Computed values

Task: estimate the PBEsol result for NiMoSi (110) [F$\bar{4}$3m, no. 216] (thickness t = 9.8 Å).
Answer: E$_{vac}$ − E$_{F}$ 4.8 eV

Q: What does PBEsol give for V$_{2}$C (10$\bar{1}$0) [P$\bar{3}$m1, no. 164] (thickness t = 7.5 Å)?
A: The E$_{vac}$ − E$_{F}$ is 3.3 eV.

Task: estimate the PBE result for InCa$_{2}$N (001) [Cmcm, no. 63] (thickness t = 12.5 Å).
Answer: E$_{vac}$ − E$_{F}$ 3.2 eV

Task: estimate the PBE result for the (11-20) surface of WN2 [P63/mmc] (7.3 Å film).
Answer: E$_{vac}$ − E$_{F}$ 3.8 eV

Task: estimate the LDA result for SnGa$_{4}$Ba (11$\bar{2}$0) [P3m1, no. 156] (thickness t = 4.8 Å).
Answer: E$_{vac}$ − E$_{F}$ 3.6 eV

Q: What does PBEsol give for the (11-20) surface of Si2CGe [R3m] (6.9 Å film)?
A: The E$_{vac}$ − E$_{F}$ is 4.5 eV.

Q: What does r2SCAN give for RhIr$_{3}$ (010) [C2/m, no. 12] (thickness t = 8.1 Å)?
A: The E$_{vac}$ − E$_{F}$ is 4.8 eV.

Task: estimate the PBEsol result for AlSc$_{3}$ (111) [Pm$\bar{3}$m, no. 221] (thickness t = 12.6 Å).
Answer: E$_{vac}$ − E$_{F}$ 3.8 eV

Task: estimate the PBE+D3(BJ) result for a two-dimensional structure of NbScS$_{2}$Se$_{2}$ [C2/m, no. 12] (2 layers thick).
Answer: E$_{vac}$ − E$_{F}$ 5.8 eV

Q: What does r2SCAN give for a (11$\bar{2}$0) slab of Sn$_{5}$Ba (thickness: approx. 8 Å)?
A: The E$_{vac}$ − E$_{F}$ is 3.7 eV.

Task: estimate the PBEsol result for the (110) surface of Mo [Im-3m] (8.9 Å film).
Answer: E$_{vac}$ − E$_{F}$ 4.7 eV
Experimentally, it has a work function of 4.95 eV ((110) face).

Q: What does PBEsol give for RuCePO (100) [P4/nmm, no. 129] (thickness t = 7.9 Å)?
A: The E$_{vac}$ − E$_{F}$ is 3.8 eV.